Simulation summary

* ScLuO3 (P3m1): WC hole mass (harmonic mean over directions) 0.854 m_e
* HfVN₂ (P6̄m2, no. 187): LDA density of states within about 0.2 eV of the Fermi level 0.418 states/eV per atom
* 3C-silicon carbide, uniaxial [001] strain of -1.5%: PBE (remark: without LO-TO splitting) top optical phonon 782 cm-1; vs experimental value: unstrained SiC (3C (zinc blende), F-43m): highest zone-centre phonon = 797.5 cm⁻¹ (292 K, FTIR reflectance)
* Li₃Mg₂Bi₂ (C2/m, no. 12): PET-MAD-S 1.6 (machine-learned potential) lowest optical phonon at the zone centre (negative if imaginary) 49.47 cm⁻¹
* Ga3Al2P4As (Cm), +2% uniaxial strain along [001]: GFN1-xTB (tight binding) energy relative to the unstrained cell 3.145 meV/atom, uniaxial stress, positive in tension 2.265 GPa
* In₂Al₄AsPSb₄ (P3m1, no. 156), [11̄00], [112̄0] shear strain component = +1.12%: PBE mean distance to the nearest neighbour 2.615 Å, shortest distance from As to its first shell of neighbours 2.597 Å, longest distance from As to its first shell of neighbours 2.676 Å
* TiTaAl6 (Cmmm): PBE (remark: doubtful: it includes the strain energy of another functional's geometry) energy of formation -0.35 eV/atom
* AlN (aluminum nitride) (P6̄m2, no. 187): rSCAN calculated band gap 2.30 eV; vs experimental value: AlN (phase not stated): band gap = 6.2 eV (298 K, second group's measurement, ±0.1 eV, optical absorption)
* Pb₂SeSO₆ (Pm, no. 6): PBEsol calculated smallest direct gap 2.918 eV
* NbPO₅ (niobium oxyphosphate) (Cc, no. 9): r²SCAN (remark: doubtful: it includes the strain energy of another functional's geometry) energy of formation -2.40 eV/atom
* zinc-blende ZnS, uniaxial [001] strain of +0.8%: PBEsol volume 19.2 Å³/atom; vs experimental value: unstrained ZnS (F-43m): volume = 20.51 Å³/atom (diffraction)
* Li2BC2 (I4/mmm): PET-OMAD-S (machine-learned potential) lowest optical phonon at the zone centre (negative if imaginary) 280.8 cm⁻¹
* t-hafnium oxide, +2% isotropic strain within the (001) plane: PBEsol lattice constant a 3.623 Å, lattice constant c 5.093 Å, density 10.46 g/cm³, mean distance to the nearest neighbour 2.077 Å, shortest distance from O to its first shell of neighbours 2.077 Å, longest distance from O to its first shell of neighbours 2.077 Å; vs experimental value: unstrained HfO2 (phase not stated): density = 10.108 g/cm³ (X-ray diffraction)
* SnSi₂ (I4̄m2, no. 119): HSE06 calculated band gap 0.89 eV
* LaLuO₃ (lanthanum lutetium oxide) (P3m1, no. 156): PBE density 8.168 g/cm³, mean distance to the nearest neighbour 2.279 Å, lattice constant a 3.764 Å, lattice constant c 5.996 Å, mean distance from the Lu site to its 4 nearest neighbours 2.186 Å
* PbCdSSe (P3m1, no. 156): GLLB-SC hole mass (harmonic mean over directions) 0.388 m_e